{"compound": "inverse spinel NiFe2O4", "space_group": "#74", "experiment": "NiFe2O4 (inverse spinel, Fd-3m): ordered moment = 2.22 μB (for Ni, octahedral B site, neutron diffraction), ordered moment = 4.73 μB (for Fe, octahedral B site, neutron diffraction)", "method": "r²SCAN+D4", "Ni spin moment [μB]": 1.56, "Fe spin moment [μB]": 3.83}
{"compound": "Ni2Mo3O8", "space_group": "#186", "experiment": "ordered moment = 1.1 μB (hexagonal, polar honeycomb M2Mo3O8 type, single crystal, for Ni, 2 K, single-crystal neutron diffraction)", "method": "r²SCAN+rVV10", "Ni spin moment [μB]": 1.62}
{"compound": "heazlewoodite (Ni3S2)", "method": "optB86b-vdW", "Ni spin moment [μB]": 0.00}
{"compound": "CdCl2-type NiCl2", "space_group": "#166", "experiment": "ordered moment = 2.11 μB (for Ni)", "method": "HSE06 hybrid DFT", "Ni spin moment [μB]": 1.68}
{"compound": "kotoite-type Ni3(BO3)2", "method": "HSE06 hybrid DFT", "Ni spin moment [μB]": 1.73}
{"compound": "L21 Ni2MnSn", "method": "rev-vdW-DF2", "Ni spin moment [μB]": 0.23, "Mn spin moment [μB]": 3.48}
{"compound": "LaNiO2", "space_group": "#123", "method": "DFT (PBEsol)", "Ni spin moment [μB]": 0.58}
{"compound": "NiO", "space_group": "#225", "experiment": "ordered moment = 2 μB (for Ni, bulk)", "method": "r²SCAN+U", "Ni spin moment [μB]": 1.66}
{"compound": "Ni2MnIn", "space_group": "#225", "experiment": "ordered moment = 0.2 μB (for Ni, 50 K, neutron powder diffraction), ordered moment = 3.7 μB (for Mn, 15 K, XMCD)", "method": "r²SCAN+D3", "Ni spin moment [μB]": 0.51, "Mn spin moment [μB]": 3.82}
{"compound": "Heusler Ni2HfAl", "space_group": "#225", "method": "r²SCAN+rVV10", "Ni spin moment [μB]": 0.00}
{"compound": "L21 Ni2MnGa", "experiment": "ordered moment = 0.24 μB (L2_1, for Ni, extrapolated to 0 K, polarised neutron scattering), ordered moment = 3.05 μB (for Mn, 220 K, powder neutron diffraction)", "method": "PBE+D3", "Ni spin moment [μB]": 0.38, "Mn spin moment [μB]": 3.25}
{"compound": "monoclinic NiWO4", "experiment": "ordered moment = 2.25 μB (single crystal, for Ni, single-crystal neutron diffraction)", "method": "vdW-DF3-opt2", "Ni spin moment [μB]": 1.46}
{"compound": "NiPS3", "space_group": "#12", "experiment": "ordered moment = 1.05 μB (monoclinic layered honeycomb, for Ni, quoted from earlier experiment)", "method": "B3LYP", "remark": "it relaxed far from the starting structure", "Ni spin moment [μB]": 1.52}
{"compound": "PrNi5", "space_group": "#191", "method": "vdW-DF3-opt2", "remark": "4f moments left out", "Ni spin moment [μB]": 0.35}
{"compound": "α-NiS", "space_group": "P63/mmc", "experiment": "ordered moment = 1.5 μB (for Ni, just below the first-order magnetic transition)", "method": "r²SCANh", "Ni spin moment [μB]": 1.41}
{"compound": "trirutile-type NiTa2O6", "experiment": "ordered moment = 1.6 μB (for Ni, 1.5 K, neutron powder diffraction)", "method": "r²SCAN+U", "Ni spin moment [μB]": 1.71}
{"compound": "double perovskite Ba2NiWO6", "experiment": "ordered moment = 2.3 μB (perovskite, for Ni, neutron diffraction)", "method": "B3LYP", "Ni spin moment [μB]": 1.72}
{"compound": "gamma-Ni31Si12", "method": "vdW-DF2", "Ni spin moment [μB]": 0.00}
{"compound": "ilmenite NiTiO3", "space_group": "#148", "experiment": "ordered moment = 2.25 μB (powder, for Ni, neutron diffraction)", "method": "r²SCAN+D4", "Ni spin moment [μB]": 1.62}
{"compound": "La4Ni3O10", "space_group": "Cmce", "method": "rev-vdW-DF2", "Ni spin moment [μB]": 0.46}
{"compound": "BaNiF4", "space_group": "Cmc21", "experiment": "ordered moment = 1.96 μB (for Ni, 4.2 K, powder neutron diffraction)", "method": "DFT-LDA", "Ni spin moment [μB]": 1.45}
{"compound": "γ-Ni2SiO4", "experiment": "Ni2SiO4 (Pnma): ordered moment = 2.03 μB (for Ni, 2 K, neutron powder diffraction)", "method": "r²SCANh", "Ni spin moment [μB]": 1.70}
{"compound": "LiNiPO4", "space_group": "#62", "experiment": "ordered moment = 2.2 μB (olivine, for Ni)", "method": "r²SCAN+U", "Ni spin moment [μB]": 1.73}
{"compound": "Nd3Ni13B2", "space_group": "#191", "method": "AM05", "remark": "4f moments left out", "Ni spin moment [μB]": 0.22}
{"compound": "calcite-type NiCO3", "experiment": "ordered moment = 1.9 μB (for Ni, at 4.5 K, by neutron diffraction, on a powder)", "method": "HSEsol", "Ni spin moment [μB]": 1.72}
{"compound": "monoclinic TaNi3", "method": "r²SCAN-L", "Ni spin moment [μB]": 0.00}
{"compound": "O'3-NaNiO2", "experiment": "ordered moment = 1 μB (monoclinic Jahn-Teller distorted layered structure, powder, for Ni, neutron diffraction)", "method": "rev-vdW-DF2", "Ni spin moment [μB]": 0.70}
{"compound": "Ni2TiAl", "space_group": "#225", "method": "rev-vdW-DF2", "Ni spin moment [μB]": 0.00}
{"compound": "Ni3S4", "space_group": "Fd-3m", "method": "r2SCAN meta-GGA", "Ni spin moment [μB]": 0.47}
{"compound": "CdCl2-type NiI2", "space_group": "#166", "experiment": "ordered moment = 1.6 μB (for Ni, 4.2 K, neutron diffraction)", "method": "revTPSS", "remark": "it relaxed far from the starting structure", "Ni spin moment [μB]": 1.33}
{"compound": "Ba3NiSb2O9", "space_group": "P63mc", "method": "r²SCAN+U", "Ni spin moment [μB]": 1.68}
{"compound": "NiNb2O6", "space_group": "#60", "method": "vdW-DF3-opt2", "Ni spin moment [μB]": 1.50}